With r²SCAN+U, we obtain for LaV₃O₆ (P4₂/n) a max. atomic moment of 1.64 μ_B, a saturation magnetization of 0.62 T and an energy by which FM order is favored over the best competing order of 12.9 meV per magnetic atom. Calculations on CuNbO₃ (P2) (spin polarization neglected) with r²SCAN yield a computed energy gap of 0.61 eV. In experiments on CuNbO3 (C2/m), the band gap is 1.89 eV (powder, diffuse reflectance).